| formula | space group | system | functional | atomic volume [Å^3/atom] | measured |
|---|---|---|---|---|---|
| MgHg2Zn3S6 | P3m1 | - | DFT-PBEsol | 21.7 | - |
| c-zirconium(IV) nitride | - | under biaxial strain of -1% in the (001) plane | DFT-PBEsol | 10.6 | unstrained Zr3N4 (I-43d): volume = 10.94 Å³/atom (diffraction) |
| SrCaAsBr | R3m | - | DFT-PBEsol | 29.7 | - |
| HfZr2AlC4 | Pmmm | - | DFT-PBEsol | 12.0 | - |
| Ba1 Ir1 Ni1 Zn1 | R3m, rhombohedral | - | DFT-PBEsol | 21.2 | - |
| La1 O8 V2 Y1 | I-4m2, tetragonal | - | DFT-r2SCAN | 14.2 | - |
| ordered Hf0.5Zr0.5WSi2 | Pm, monoclinic | - | DFT-r2SCAN | 15.7 | - |
| copper thiophosphate | I-42m, tetragonal | - | DFT-PBEsol | 16.8 | Cu3PS4 (Pmn21): volume = 17.52 Å³/atom (diffraction) |
| Hg4 Se2 Sn1 Te3 | Cm, monoclinic | - | DFT-PBEsol | 28.7 | - |
| Fe1 La2 Ru3 | R-3m, rhombohedral | - | SevenNet-l3i5 (machine-learned potential) | 18.8 | - |
| ordered Ge0.5Si0.5C | P-4m2, tetragonal | under 4 GPa pressure | PET-OMAD-S (machine-learned potential) | 10.9 | - |
| InGa4As2Sb3 | R3m | -0.75% uniaxial strain along [0001] | PET-OMat-S (machine-learned potential) | 28.5 | - |
| Ca2 Cu1 Ga1 Rh1 | Imm2, orthorhombic | - | HISS | 21.1 | - |
| bismuth(III) selenide | P21/m, monoclinic | - | r2SCAN+SOC | 32.0 | Bi2Se3 (R-3m): volume = 28.38 Å³/atom (diffraction) |
| Ru2GeO | R3m | - | MACE-MPA-0 (machine-learned potential) | 12.1 | - |
| Co4 Fe1 Ni1 | P3m1, trigonal | - | EAM (force field) | 11.1 | - |
| As4 Pd1 Sr3 | Immm, orthorhombic | - | DFT-r2SCAN | 27.3 | - |
| TiGe | Cmcm | - | DFT-PBEsol | 15.6 | - |
| Al1 Se4 W1 | Cmmm, orthorhombic | - | vdW-DF-cx | 22.1 | - |
| Pt2 Si2 Zn1 | C2/m, monoclinic | - | DFT-PBEsol | 15.9 | - |
| Sn3PbS3Se | Pmmm | - | WC | 25.3 | - |
| TaMoSi | P-62m | - | DFT-PBEsol | 15.0 | - |
| Ga2PN | P4/mmm | +2.4% biaxial strain in the (001) plane | OFR2 | 13.7 | - |
| Ba4 Ge3 O10 | I4/mmm, tetragonal | - | DFT-HSE06 | 13.1 | - |
| Cu2 Mn1 Se1 Sn1 Te3 | Cm, monoclinic | - | DFT-HSE06 | 28.4 | - |
| Au1 Ni1 Y1 Zn1 | R3m, rhombohedral | under biaxial strain of +2.25% in the (0001) plane | DFT-HSE06 | 18.8 | - |
| antimony selenobromide | P63mc, hexagonal | - | PET-OMat-S+D3(BJ) (machine-learned potential) | 29.6 | - |
| L12 Pt3Sn | Pm-3m, cubic | under biaxial strain of -2% in the (001) plane | DFT-PBEsol | 15.8 | unstrained Pt3Sn (Pm-3m): volume = 16.00 Å³/atom (diffraction) |
| C4 Mo1 Nb7 | P3m1, trigonal | - | r2SCAN+D3(BJ)-ATM | 13.8 | - |
| AuRhTe2 | R-3m | - | MACE-MPA-0 (machine-learned potential) | 27.4 | - |
| Ag2 Ru1 Zr1 | I4/mmm, tetragonal | - | DFT-PBEsol | 16.5 | - |
| HgTe | F-43m | -1.2% biaxial strain in the (001) plane | LAK | 37.7 | unstrained HgTe (F-43m): volume = 34.01 Å³/atom (diffraction) |